C6H15NO2 (P-1): theory against experiment

### Volume
| source | value | notes |
|---|---|---|
| r2SCAN+rVV10 | 8.01 Å³/atom | calculated |
| expt. | 8.81 Å³/atom | diffraction |